Q: What does hybrid DFT (HSE06) give for GeSi₃O₈ in P3, No. 143?
A: The calculated direct gap Eg,dir is 6.496 eV.

Q: What does DFT (PBEsol) give for 4H-SiC (shear strain of +3.6% between the [11-20] and [1-100] directions) (remark: without LO-TO splitting)?
A: The highest optical phonon frequency at Γ is 906 cm-1.
Experimentally, unstrained SiC (3C (zinc blende), F-43m) has a highest zone-centre phonon of 797.5 cm⁻¹ (292 K, FTIR reflectance).

Q: What does DFT (PBEsol) give for Hf₄Zr₄C₃N₅ in Cm, No. 8 (shear strain of +3.6% between the [100] and [010] directions)?
A: The density of electronic states g(E) within roughly 0.4 eV on either side of the Fermi level is 0.260 states/eV per atom, the strain energy per atom is 10.34 meV per atom and the shear component of the stress tensor is 7.749 GPa.

Q: What does MACE-MPA-0 (machine-learned potential) give for Al₃NP₂ in C222, No. 21 (remark: without LO-TO splitting)?
A: The highest optical phonon frequency at Γ is 532 cm-1.

Task: estimate the WC result for Heusler Ni₂MnSn.
Answer: volume per atom 13.4 Å^3/atom
Experiment gives it a volume of 13.85 Å³/atom (diffraction).

Q: What does DFT (PBEsol) give for ZnGeN₂ in R3m, No. 160 (+2% strain along the [0001] axis, no transverse cell relaxation) (remark: without LO-TO splitting)?
A: The highest optical phonon frequency at Γ is 748 cm-1.
As measured, unstrained ZnGeN2 (Pna21) has a highest zone-centre phonon of 785.9 cm⁻¹ (single crystal, polarized micro-Raman).

Q: What does DFT (PBEsol) give for PtCuCo in F-43m?
A: The density is 12.31 g/cm³, the average nearest-neighbor distance ⟨dNN⟩ is 2.405 Å, the cell parameter a is 5.554 Å and the average of the 4 shortest interatomic distances from the Co site is 2.405 Å.

Q: What does DFT (r2SCAN) give for Ge2SiC in P3m1?
A: The density of electronic states g(E) within roughly 0.2 eV on either side of the Fermi level is 0.247 states/eV per atom.